First-principles data

moganite (silicon(IV) oxide), Zn on the Si site (site 2 of 2), 1 in 18
functional: HSE06
theoretical largest gap near EF: 4.857 eV
theoretical electronic gap between occupied and empty levels: 1.656 eV
total magnetic moment per cell: 2 μ_B
highest spin moment of any atom: 0.686 μ_B
measured: undoped SiO2 (phase not stated): band gap 9.0 eV (300 K)

trigonal Li2H6PtO6 [P-3, trigonal], Na on the Li site, 1 in 6
functional: rSCAN
theoretical largest gap near EF: 2.962 eV
theoretical electronic gap between occupied and empty levels: 2.962 eV

orthorhombic In2MnTeO8 [Cmmm, orthorhombic], Pb on the In site, 1 in 4
functional: HSE06
theoretical largest gap near EF: 0.774 eV
theoretical electronic gap between occupied and empty levels: 0.318 eV
total magnetic moment per cell: 7 μ_B
highest spin moment of any atom: 3.604 μ_B

tetragonal beryllium dihydride [I-42d, tetragonal], neutral interstitial F atom, 48-atom cell
functional: r²SCAN+D3(BJ)
theoretical largest gap near EF: 2.675 eV
theoretical electronic gap between occupied and empty levels: 0.000 eV

orthorhombic ordered Ga0.375Al0.625As [Pmm2, orthorhombic], Ge on the Ga site (site 2 of 2), 1 in 6
functional: HSE06
theoretical largest gap near EF: 1.350 eV
theoretical electronic gap between occupied and empty levels: 0.000 eV

Rb3Li2I5 [Immm], Cl substituting for I (4-fold site), 1 in 25
functional: HSE06
theoretical largest gap near EF: 4.458 eV
theoretical electronic gap between occupied and empty levels: 4.458 eV

Na2ScCrSe4 [P2/m]
functional: r2SCAN
theoretical largest gap near EF: 0.888 eV
theoretical electronic gap between occupied and empty levels: 0.888 eV

tetragonal LiCuIn2S4 [I-4, tetragonal], neutral In on the Cu site, 40-atom cell
functional: HSE06
theoretical largest gap near EF: 1.160 eV
theoretical electronic gap between occupied and empty levels: 1.017 eV

cubic barium metastannate [Pm-3m, cubic], Ag on the Sn site, 1 in 7
functional: HSE06
theoretical largest gap near EF: 1.005 eV
theoretical electronic gap between occupied and empty levels: 0.000 eV
total magnetic moment per cell: 1 μ_B
highest spin moment of any atom: 0.466 μ_B
measured: undoped BaSnO3 (perovskite, Pm-3m): band gap 3.1 eV

monoclinic Tl2ZrCl4Br2 [C2/m, monoclinic], S on the Br site, 1 in 8
functional: PBE0
remark: doubtful
theoretical largest gap near EF: 2.438 eV

tetragonal ordered Cd0.25Zn0.75S0.5Te0.5 [P-4m2, tetragonal], Se on the Te site, 1 in 8
functional: PBEsol
theoretical largest gap near EF: 0.787 eV
theoretical electronic gap between occupied and empty levels: 0.787 eV

LiNbO3-type zinc metagermanate, Pt on the Ge site, 1 in 8
functional: HSE06
theoretical largest gap near EF: 3.503 eV
theoretical electronic gap between occupied and empty levels: 3.503 eV

triclinic BaVSnF6 [P1, triclinic], neutral F-site vacancy (site 5 of 6), 27-atom cell
functional: PBEsol
theoretical largest gap near EF: 0.371 eV
theoretical electronic gap between occupied and empty levels: 0.000 eV

orthorhombic Al2NP [Pmn21, orthorhombic], neutral P on the Al site (4-fold site), 32-atom cell
functional: LDA
theoretical largest gap near EF: 0.640 eV
theoretical electronic gap between occupied and empty levels: 0.640 eV

wolframite-type magnesium wolframate [P2/c, monoclinic]
functional: DD-RSH-CAM
theoretical largest gap near EF: 6.220 eV
theoretical electronic gap between occupied and empty levels: 6.220 eV
measured: band gap 4.95 eV (77 K, excitation threshold of thermally stimulated luminescence)

orthorhombic Mg2AsN3 [Cmc21, orthorhombic], S on the N site (next to 1 As), 1 in 24
functional: HSE06
theoretical largest gap near EF: 2.728 eV
theoretical electronic gap between occupied and empty levels: 0.808 eV
total magnetic moment per cell: 1 μ_B
highest spin moment of any atom: 0.215 μ_B

triclinic bismuth trisulfide [P-1, triclinic], Si on the Bi site (site 2 of 3), 1 in 12
functional: HSE06
theoretical largest gap near EF: 1.303 eV
theoretical electronic gap between occupied and empty levels: 0.000 eV
measured: undoped Bi2S3 (orthorhombic, Pnma): band gap 1.3 eV

Ca2HgBr6 [C2/m], neutral Hg interstitial, 27-atom cell
functional: RS-DDH
remark: doubtful
theoretical largest gap near EF: 2.780 eV

monoclinic Li4Sr3Ge2N6 [C2/m, monoclinic], P on the N site (5-fold site), 1 in 18
functional: SCAN0
theoretical largest gap near EF: 4.119 eV
theoretical electronic gap between occupied and empty levels: 4.119 eV

orthorhombic ordered Sr0.5Ca0.5HfO3 [Imm2, orthorhombic], neutral O-site vacancy (site 1 of 3), 30-atom cell
functional: r²SCAN+rVV10
theoretical largest gap near EF: 3.031 eV
theoretical electronic gap between occupied and empty levels: 1.097 eV

monoclinic Cd5HgSe6 [Cm, monoclinic]
functional: HISS
theoretical largest gap near EF: 1.603 eV
theoretical electronic gap between occupied and empty levels: 1.603 eV

CsLaTe2 [R-3m], S substituting for Te, 1 in 14
functional: HSE06
theoretical largest gap near EF: 2.412 eV
theoretical electronic gap between occupied and empty levels: 2.412 eV

Zn2GeSi2O8 [C2/m], Sb substituting for Si, 10% Sb
functional: r2SCAN
theoretical largest gap near EF: 1.700 eV
theoretical electronic gap between occupied and empty levels: 0.713 eV

MgO8Cl2 [P21/c], neutral O vacancy (site 4 of 4), 44-atom cell
functional: r2SCAN
theoretical largest gap near EF: 5.715 eV
theoretical electronic gap between occupied and empty levels: 5.715 eV

monoclinic ordered InGaS0.5Te2.5 [Cm, monoclinic]
functional: LC-ωPBE
remark: doubtful
theoretical largest gap near EF: 5.323 eV
theoretical electronic gap between occupied and empty levels: 5.323 eV

Rb4KF5 [Immm]
functional: sX-LDA
theoretical largest gap near EF: 7.603 eV
theoretical electronic gap between occupied and empty levels: 7.603 eV

tetragonal ordered HgSn0.5Si0.5P2 [I-4, tetragonal], Te on the P site, 1 in 16
functional: HSE06
theoretical largest gap near EF: 0.957 eV
theoretical electronic gap between occupied and empty levels: 0.000 eV

GaAl3As3Sb [Pmm2], neutral F interstitial, 32-atom cell
functional: HSE06
theoretical largest gap near EF: 1.299 eV
theoretical electronic gap between occupied and empty levels: 0.000 eV

rhombohedral CsK2InCl6 [R3, rhombohedral], Ba on the K site (site 2 of 2), 1 in 6
functional: DD-r²SCANH
remark: doubtful
theoretical largest gap near EF: 3.447 eV

orthorhombic ordered Hg0.5Zn0.5Te [Pmn21, orthorhombic], Sb on the Te site (next to 3 Hg and 1 Zn), 1 in 16
functional: r²SCAN+rVV10
theoretical largest gap near EF: 0.432 eV
theoretical electronic gap between occupied and empty levels: 0.000 eV

monoclinic BaSbGaS4 [P21/m, monoclinic], Zn on the Ga site, 1 in 4
functional: HSE06
theoretical largest gap near EF: 2.529 eV
theoretical electronic gap between occupied and empty levels: 0.000 eV

monoclinic ordered Ga0.875Al0.125P [Cm, monoclinic], B on the Ga site (site 2 of 7), 7.14% B
functional: HSE06
theoretical largest gap near EF: 1.354 eV
theoretical electronic gap between occupied and empty levels: 1.354 eV